Calculated properties

nevskite (bismuth monoselenide), +0.75% uniaxial strain parallel to [1-100] | rVV10 | calculated band gap: 0.00 eV
In2Sc2YN5 in R3m, no. 160, uniaxially strained by +1.5% along [0001], zero transverse strain | mBJ | calculated band gap: 1.61 eV
Cs2InSb in P21/m, +0.5% uniaxial strain along [010] | HSE06 | calculated band gap: 0.79 eV
ZrHf2GeO8 in Cmmm, no. 65 | DD-RSH-CAM | calculated band gap: 5.29 eV
Sn3SSe3Te2 in P3m1, no. 156 | HSE06+D3(BJ) | calculated band gap: 0.00 eV
Ga2Mo2C in P6_3/mmc, no. 194 | optPBE-vdW | calculated band gap: 0.00 eV; vs measured: band gap = 0 eV (metallic, no gap)
TiKTe2 in R3m, no. 160 | PBEsol | calculated band gap: 0.00 eV
ZnMgO2 in R-3m, no. 166 | HSE06@PBE | calculated band gap: 4.46 eV; vs measured: Mg0.5Zn0.5O (alloy): band gap = 4.5 eV (film, metastable solid solution)
Be3MoN3 in Cmcm | GAM | calculated band gap: 0.00 eV
Ru3Ir in Pm-3m, no. 221 | r2SCAN+SOC | calculated band gap: 0.00 eV
Ag3InP2O8 in C2/m, +3% biaxial strain in the (001) plane, other dimensions held | HSE06 | calculated band gap: 2.93 eV
wurtzite beryllium oxide | HSE06 | calculated band gap: 9.51 eV; vs measured: band gap = 10.59 eV (wurtzite)